Calculated properties

PBE gives antifluorite Mg2Sn (Fm-3m) a density of states within about 0.4 eV of the Fermi level of 0.128 states/eV per atom.
PBE gives the rhombohedral FeAuSe2(11-20) surface (R3m) (4.1-Å-thick slab) a surface energy of 0.1 J/m2.
PBEsol predicts that the AlN(10-10) surface (8.1-Å-thick slab) has an ionization potential of 5.7 eV. When AlN (P63mc) is measured, the ionisation energy is 9.5 eV (air-exposed epitaxial film, unchanged after sputter and anneal, synchrotron ARUPS).
PBE gives the (010) surface of MoP2 (Cmc21) (16.8 Å film) a density of states within about 0.2 eV of the Fermi level of 0.247 states/eV per atom.
PBE+D3(BJ) gives an ultrathin sheet of CdI2-type PtSe2 (thickness of 3 layers) a mean distance to the nearest neighbour of 2.520 Å, a height between the outermost atoms of 12.42 Å and a mean spacing of the layers of 4.904 Å.
HSE06@PBE gives the (110) surface of tetragonal BaO2 (I4/mmm) (10.7 Å film) an ionization potential of 4.4 eV.
r2SCAN gives the monoclinic Al2GaInSb4(010) surface (Cm) (11.0-Å-thick slab) a surface energy of 0.6 J/m2.
vdW-DF-cx predicts that O substituting for N in a sheet of Y2BNBr2 (1 in 4) (remark: doubtful: it includes the strain energy of another functional's geometry) has a substitution energy of -2.0 eV.
LDA gives the tetragonal TiHfN2(110) surface (P4/mmm) (8.7-Å-thick slab) a mean distance to the nearest neighbour of 2.067 Å, a distance between the film's outermost nuclei of 6.600 Å and a shortest distance between two atoms of 1.946 Å.
PBE gives the monoclinic Ag3LiCl4(100) surface (C2/m) (6.4-Å-thick slab) an electron affinity of 3.8 eV.
PBE gives orthorhombic Pd2SiGe (Pmc2_1) (remark: doubtful: it includes the strain energy of another functional's geometry) a formation energy of -0.5 eV/atom.
rev-vdW-DF2 predicts that monoclinic Sn2Ge6SeS7 (Cm) has a volume of 22 Å³/atom.
PBEsol gives the hexagonal MoZrN2(11-20) surface (P-6m2) (8.9-Å-thick slab) a work function of 3.8 eV.
PET-MAD-S 1.6 (machine-learned potential) gives neutral interstitial F (F(i)) in GaN (+1% biaxial (0001) strain, 36-atom supercell, N-rich conditions) a formation energy of 0.3 eV.
PBEsol gives the rhombohedral NiPd(10-10) surface (R-3m) (4.6-Å-thick slab) a work function of 5.0 eV.
PBE gives Cd at the Al position (Cd(Al)) (site 1 of 7) in monoclinic Os4Al13 (C2/m) (doped with 7.69% cadmium) a density of states within about 0.4 eV of the Fermi level of 0.273 states/eV per atom.
LDA predicts that the wurtzite InP(10-10) surface (14.2-Å-thick slab) has a surface energy of 0.7 J/m2. Experiment gives InP (F-43m) a surface energy of 0.86 J/m² (single crystal, (110) face, indentation bend fracture).
PET-OMat-S (machine-learned potential) gives a neutral Si vacancy (V(Si)) (next to 3 Mo, 5 Si and 2 W) in orthorhombic WMoSi4 (Cmmm) (36-atom supercell, referenced to the pure elements) a formation energy of 2.1 eV.
PET-OMAD-S (machine-learned potential) gives orthorhombic Zr3CN2 (Immm) a shear modulus (Hill average) of 144.9 GPa, a Young's modulus (Hill average) of 359.8 GPa, a highest zone-centre vibration of the computed cell of 587.9 cm⁻¹, an energy of mixing from ZrN and ZrC in the Fm-3m structure of -50.52 meV/atom, a Poisson's ratio (Hill average) of 0.241 and a longitudinal speed of sound in a polycrystal of 7.697 km/s.
PBEsol predicts that CoCu3 (R-3m) has a density of states within about 0.2 eV of the Fermi level of 0.663 states/eV per atom, a mean Fermi velocity of 4.226 10⁵ m/s, a spin polarisation near the Fermi level of -50.65 % and a largest spin moment on one atom of 1.579 μB.
HSE06@PBE gives an ultrathin sheet of BiSb3Se2S4 a theoretical band gap of 1.3 eV.
PBE predicts that P at the Si position (P(Si)) (next to 3 C) in rhombohedral CSi3 (R3m) (1 out of 21) has a substitution energy of 1.0 eV.
PBEsol gives a sheet of Bi3SbSe6 (remark: doubtful) an electron affinity of 5.1 eV.
PBEsol gives a neutral Sc vacancy (V(Sc)) in orthorhombic ScLaO3 (40 atoms per supercell) a theoretical widest gap near the Fermi level of 3.892 eV and a theoretical gap between filled and empty levels of 0.000 eV. As measured, undoped ScLaO3 (Pnma) has a band gap of 6.0 eV (onset of optical conductivity).
PBE predicts that a (11-20) film of GaAlSbBi (about 9 Å thick (on the ordered crystal's own axes), with As for the outermost Bi) has a mean distance to the nearest neighbour of 2.608 Å, a height between the outermost atoms of 7.010 Å and a distance from a replaced site to the nearest atom of the rest of the film of 2.487 Å.
PET-OMat-S (machine-learned potential) gives S at the Br position (S(Br)) in trigonal CrLiPBr (P3m1) (1 out of 9) a substitution energy of 0.0 eV.
PBE gives orthorhombic Ni4PtFe5 (Pmmm) a lowest optical phonon at the zone centre (negative if imaginary) of 48.72 cm⁻¹.
LDA gives tetragonal LiAgTi2 (P4mm) a density of states within about 0.4 eV of the Fermi level of 0.610 states/eV per atom.
PBEsol gives the monoclinic Bi2Ni(001) surface (C2/m) (5.5-Å-thick slab) a density of states within about 0.2 eV of the Fermi level of 0.511 states/eV per atom.
HSE06@PBE predicts that cotunnite-type CaH2 has a theoretical band gap of 4.2 eV.
RPBE+D3 gives a sheet of Sb2Se3 (Pnma) (2 layers) a hole mass (harmonic mean over directions) of 0.671 m_e.
PBEsol predicts that neutral antisite Cu on the Mg sublattice (Cu(Mg)) in cubic Cu2Mg (Fd-3m) (24 atoms per supercell) has a density of states within about 0.4 eV of the Fermi level of 0.360 states/eV per atom.